Formula	Space group	System	Functional	Remark	Result	experiment
rocksalt titanium nitride	-	-	revPBE	-	cell volume per atom 9.8 Å3/atom	volume 9.51 Å³/atom (diffraction)
PbGe7	P3m1	-	PET-OMAD-S (machine-learned potential)	-	K_0 55 GPa	-
Ga2PAs	Pmn21	keeping the In2PAs lattice	r2SCAN	-	avg. NN distance r_NN 2.563 Å; Ga-site bond length averaged over the 4 nearest neighbours 2.601 Å	-
gallium ferrite	R32	-	PBEsol+U	-	maximum local spin moment 4.232 μ_B	FeGaO3 (Pna21): ordered moment 3.9 μB (for Fe, Fe1 site)
VMoN2	P-6m2	-	PBE	-	density of electronic states g(E) within roughly 0.2 eV on either side of the Fermi level 0.468 states/eV per atom; average Fermi velocity 4.254 10⁵ m/s	-
Mn2ZnTe3	P-3m1	-1.5% uniaxial strain along [0001]	PBEsol	-	calculated bandgap 0.00 eV	-
GeBi2Te4	R3m	biaxial ε_∥ = -3%, (0001) plane	r2SCAN+rVV10	-	cell volume per atom 31.8 Å3/atom	unstrained GeBi2Te4 (R-3m): volume 29.61 Å³/atom (diffraction)
CuAlSn2O6	R3	-	PBEsol	-	E_f -1.75 eV atom⁻¹	-
C49 hafnium disilicide	-	-	r2SCAN	doubtful: it includes the strain energy of another functional's geometry	E_f -0.56 eV atom⁻¹	-
Mo4SSeTe6	P3m1	-0.8% biaxial strain in the (0001) plane	LDA	-	cell volume per atom 21.9 Å3/atom	-
Y2ScAlN4	P2/m	-	HSE03	-	calculated direct band gap 1.047 eV	-
cubic perovskite barium titanate	-	+5.4% shear, axes [001] and [110]	HSE06	-	calculated bandgap 2.98 eV	unstrained BaTiO3 (Pm-3m): band gap 3.41 eV (thermal gap from high-temperature equilibrium conductivity (above 600 C), conductivity minimum vs PO2)
Ge3Si	R3m	biaxial ε_∥ = -2%, (10-10) plane	GFN1-xTB (tight binding)	-	strain-induced change in total energy 8.387 meV atom⁻¹; avg. in-plane stress (+ = tension) -2.866 GPa	-
CsKMgTe2	P-4m2	-	r2SCAN	-	elastic stiffness coefficient c13 15.00 GPa; elastic stiffness coefficient c33 38.10 GPa; elastic stiffness coefficient c44 5.01 GPa; Poisson's ratio ν_H in the Hill approximation 0.351; longitudinal wave speed c_L in a polycrystal 2.879 km s⁻¹; S-wave velocity of the polycrystalline material 1.381 km s⁻¹	-
MnFe2	Cmmm	biaxial ε_∥ = +1.5%, (001) plane	MEAM (force field)	-	strain-induced change in total energy 4.985 meV atom⁻¹; avg. in-plane stress (+ = tension) 4.330 GPa	-
BaPbO2	P4/mmm	-	PBE	-	K_0 77 GPa	-